NbW₄ (I4/mmm, #139), neutral niobium-on-tungsten antisite (next to 4 Nb and 4 W), 25-atom supercell, W-rich conditions | r2SCAN | energy of formation 0.16 eV
Fe₄Pt₅Ni₇ (P-4m2, #115), platinum-site silver (next to 4 Fe and 8 Ni), 20% Ag doping | AM05 | DOS within ~0.4 eV of E_F 0.968 states/eV per atom | degree of spin polarisation around E_F -55.16 % | net spin magnetization integrated over the cell 18.09 μB | largest single-site spin moment (m_max) 3.012 μB
YRu2Si2 (I4/mmm), (100) surface, 8.3 Å film | PBEsol | specific surface energy 2.45 J/m^2
Mo₃CrN₄ (P-3m1, #164), (10-10)-oriented surface, t_film = 9.7 Å | r2SCAN (remark: doubtful) | DOS within ~0.2 eV of E_F 0.541 states/eV per atom
TaVP2 (Imm2), (100) surface, 8.1 Å film | PBE | vacuum work function 4.71 eV
NbMoS₃Se (P3m1, #156), selenium-site bismuth, 1 of 4 replaced | LDA | DOS within ~0.4 eV of E_F 0.289 states/eV per atom
W2S3Te (P3m1) | HSE06 | calculated max. energy gap near E_F 0.980 eV | calculated HOMO-LUMO energy gap ΔE_HL 0.980 eV
TaPO₅ (P4/nmm, #129) | MACE-MPA-0 (machine-learned potential) | G_Hill 68.68 GPa | VRH Young's modulus 173.3 GPa | elastic stiffness constant C11 311.2 GPa | elastic stiffness constant C12 53.42 GPa | elastic stiffness constant C13 59.82 GPa | elastic stiffness constant C33 165.1 GPa
NiAg2Cu3 (C2/m), (100) surface, 4.0 Å film | PBEsol | specific surface energy 1.51 J/m^2
Mn₂Co₂₁B₆ (Fm-3m, #225), cobalt-site platinum (12-fold site), 1 of 21 replaced | PBE | DOS within ~0.4 eV of E_F 1.121 states/eV per atom | degree of spin polarisation around E_F -19.60 % | net spin magnetization integrated over the cell 24.32 μB | largest single-site spin moment (m_max) 2.544 μB
Ti₂N₂O (Cmc2₁, #36) | PBEsol (remark: doubtful) | m_h* (harmonic average over directions) 1.752 m_0
CuGaO2 (Pna21), neutral O vacancy (site 1 of 2), 32-atom cell | HSE06 | calculated max. energy gap near E_F 1.869 eV | calculated HOMO-LUMO energy gap ΔE_HL 1.869 eV [measured: undoped CuGaO2 (Pna21): band gap 1.47 eV (powder, diffuse reflectance absorption edge)]
Al₄BSb₂As₃ (Imm2, #44) | LDA (remark: doubtful: it includes the strain energy of another functional's geometry) | mixing energy relative to Al₄BSb₅ and Al₄BAs₅ in the Imm2 structure 33.74 meV atom⁻¹
WMoSi4, (100) film, about 8 Å thick ({001} on the underlying tetragonal axes) | PW91 | calculated VBM–CBM gap 0.00 eV
Janus SnSSe (P3m1), sheet, 4 layers | PET-OMat-S+D3(BJ) (machine-learned potential) | cleavage energy 0.36 J/m^2
TiNbCN (R3m, #160) | PBE | cell volume per atom 10.5 Å³/atom
Al₃InO₆ (R3, #146), neutral aluminum self-interstitial, supercell of 40 atoms | mBJ | largest single-site spin moment (m_max) 0.141 μB
Ru₇B₃ (P6₃mc, #186), boron-site carbon, 16.7% C doping | r2SCAN | DOS within ~0.4 eV of E_F 0.817 states/eV per atom
SnGeS₂Se₂ (Pm, #6) | r2SCAN+D3(BJ) (remark: doubtful) | m_h* (harmonic average over directions) 0.566 m_0
Bi₂Sb₂Se₃Te₃ (Pm, #6) | PBE+D3(BJ) | calculated minimum direct energy gap 0.201 eV
CdZnTe₂ (P3m1, #156), cadmium-site bismuth, 1 of 9 replaced | HSE06 (remark: doubtful) | net spin magnetization integrated over the cell 0.999 μB
Na2InAgH4O4 (I-42m) | r2SCAN | CBM effective mass 0.65 m_0
W₄Se₇Te (P3m1, #156) | HSE06 | calculated max. energy gap near E_F 1.264 eV | calculated HOMO-LUMO energy gap ΔE_HL 1.264 eV
WMoN₂ (Pnnm, #58), (1 0 0)-oriented surface, t_film = 7.3 Å | LDA | calculated VBM–CBM gap 0.00 eV